We ran DFT (r2SCAN) on Sr2ZrSnO6 (Fm-3m) (remark: doubtful) and found that its hole effective mass mh* harmonically averaged over directions is 1.224 mₑ.
We ran DFT (PBE) on tetragonal PbTiO3 and found that its computed Eg (direct) is 2.247 eV.
When Cd3Zn2S3Se2 (Cm) is calculated with DFT (PBEsol), the computed Eg (direct) is 0.945 eV.
When Fe3Pt2 (P4/mmm) (nonmagnetic calculation) is calculated with DFT (r2SCAN) (remark: doubtful: it includes the strain energy of another functional's geometry), the E − EFM (reference started ferromagnetic) is 1253 meV per Fe atom.
When K2AuGaI6 (P4/mmm) (on the lattice of K2AuInI6) is calculated with WC (remark: doubtful), the N(E) within ~0.2 eV of EF is 0.138 states/eV per atom.
We ran PBE+D3(BJ) on Ga5Al3Te8 (P3m1) and found that its volume per atom is 30 Å³/atom.
Measurements on MoS2 (P63/mmc) find a highest zone-centre phonon of 470 cm⁻¹ (300 K, infrared reflectivity). We ran r2SCAN+rVV10 on 3R-MoS2 (remark: without LO-TO splitting) and found that its highest optical phonon frequency at Γ is 469 cm-1.
We ran revPBE on InGa4AlN6 (Cm) and found that its hole effective mass mh* harmonically averaged over directions is 0.510 mₑ.
We ran DFT-LDA on rock-salt TaC (Fm-3m) (+3% uniaxial strain along [001], other dimensions held) and found that its N(E) within ~0.2 eV of EF is 0.328 states/eV per atom and its Fermi-surface average of vF is 9.227 10⁵ m/s.
We ran PBE+D3 on K3Na3Cu6As4 (Cm) (biaxially strained by -2.25% in the (001) plane) (remark: doubtful) and found that its me* is 0.29 mₑ.
When HfSnS4 (P-3m1) is calculated with DFT (PBEsol), the me* is 0.42 mₑ.
In the lab, CdGa2Se4 (I-4) shows a band gap of 2.43 eV (single crystal, photoelectric measurements). We ran SCAN on defect chalcopyrite CdGa2Se4 (I-4) and found that its computed VBM–CBM gap is 1.8 eV.
When CoPt2Ni (Pmmm) is calculated with DFT (PBE), the magnetic moment per atom is 0.8 μB/atom.
When a nanosheet of ScSbSeTe2 (in-plane εxx = εyy = +1.2%) is calculated with PET-OMAD-S (machine-learned potential) (remark: without LO-TO splitting), the highest optical phonon frequency at Γ is 241 cm-1.
When GeSn2N4 (P2_1/m) (uniaxial strain ε = +3% along [001]) is calculated with B3LYP, the computed Eg (direct) is 2.120 eV.
We ran GFN1-xTB (tight binding) on α-Si3N4 (P31c) (biaxially strained by -0.5% in the (0001) plane) (remark: doubtful) and found that its hole effective mass mh* harmonically averaged over directions is 2.516 mₑ.